Q: What does HSEsol give for Cu3In (Pm-3m)?
A: The DOS within ~0.2 eV of E_F is 0.219 states/eV per atom and the avg. Fermi velocity v_F is 14.46 10⁵ m/s.

Q: What does PET-OMat-S (machine-learned potential) give for BaSrAu4 (P6/mmm)?
A: The lowest Γ-point phonon frequency excluding acoustic modes (imaginary reported as negative) is 37.31 cm^-1.

Q: What does DFT-HSE06 give for CrSbF6 (R-3) (remark: without LO-TO splitting)?
A: The highest optical phonon frequency at Γ is 596 cm^-1.

Q: What does DFT-HSE06 give for Al3As2Sb (Imm2) (remark: doubtful)?
A: The directional harmonic mean hole mass ⟨1/m_h*⟩⁻¹ is 0.248 m0.

Q: What does DFT-r2SCAN give for AlB2-type zirconium diboride?
A: The B_0 is 244 GPa.
When ZrB2 (P6/mmm) is measured, the bulk modulus is 240.1 GPa (single crystal, 300 K, rectangular parallelepiped resonance).

Q: What does DFT-HSE06 give for rocksalt indium phosphide (-0.5% biaxial strain in the (110) plane)?
A: The average volume per atom is 20.5 Å³ per atom.
Measurements on unstrained InP (F-43m) find a volume of 25.41 Å³/atom (diffraction).

Q: What does DFT-HSE06 give for GaAl2N3 (Immm) (-2.4% uniaxial strain along [010])?
A: The calculated band-gap energy is 4.17 eV.
Experimentally, GaAl2N3 (alloy, P63mc) has a band gap of 4.87 eV (film, optical transmittance and reflectance).

Q: What does SevenNet-0 (machine-learned potential) give for Ta2NbSb (Ama2)?
A: The B_0 is 204 GPa.

Q: What does DFT-PBEsol give for half-Heusler TaIrGe?
A: The average volume per atom is 17.6 Å³ per atom.

Q: What does DFT-PBEsol give for MgZnSe2 (Pmn21)?
A: The lowest Γ-point phonon frequency excluding acoustic modes (imaginary reported as negative) is 55.67 cm^-1, the average ε_∞ is 7.063 and the n_∞ (orientational average) is 2.658.

Task: estimate the DFT-PBEsol result for Pb2SnS2Te (P-3m1) (at 4 GPa).
Answer: lowest Γ-point phonon frequency excluding acoustic modes (imaginary reported as negative) 57.15 cm^-1

Task: estimate the DFT-PBEsol result for Mg2FeH6 (Fm-3m) (remark: without LO-TO splitting).
Answer: highest optical phonon frequency at Γ 1924 cm^-1
In the lab, it shows a highest zone-centre phonon of 1873 cm⁻¹ (Raman and inelastic neutron scattering).

Q: What does DFT-PBEsol give for Ga2AsSb (P-4m2) (+1.5% biaxial strain in the (001) plane)?
A: The lowest Γ-point phonon frequency excluding acoustic modes (imaginary reported as negative) is 46.04 cm^-1, the average κ_L at room temperature is 16.68 W m-1 K-1, the in-plane (⊥ c) lattice thermal conductivity at room temperature is 17.75 W m-1 K-1, the phonon thermal conductivity along the c-axis at room temperature is 14.55 W m-1 K-1 and the lattice thermal conductivity (κ_xx + κ_yy + κ_zz)/3 at room temperature with one isotope per element is 16.96 W m-1 K-1.

Task: estimate the DFT-r2SCAN result for MgYPdAg (R3m) (on the lattice of MgLaPdAg).
Answer: ρ_0λ within the basal plane 10.26 10⁻¹⁶ Ω m² and ρ × λ parallel to the c axis 22.37 10⁻¹⁶ Ω m²

Q: What does HISS give for BaSrPdAg (F-43m)?
A: The C44 is 9.27 GPa, the ν_VRH is 0.322, the longitudinal sound speed in the polycrystalline material is 2.778 km s⁻¹, the transverse wave speed c_T in a polycrystalline solid is 1.425 km s⁻¹ and the Debye temperature from elastic constants is 151.8 K.

Task: estimate the r²SCANh result for MgZn4S3Te2 (I-4m2).
Answer: calculated smallest valence-to-conduction band gap at the same k-point 2.455 eV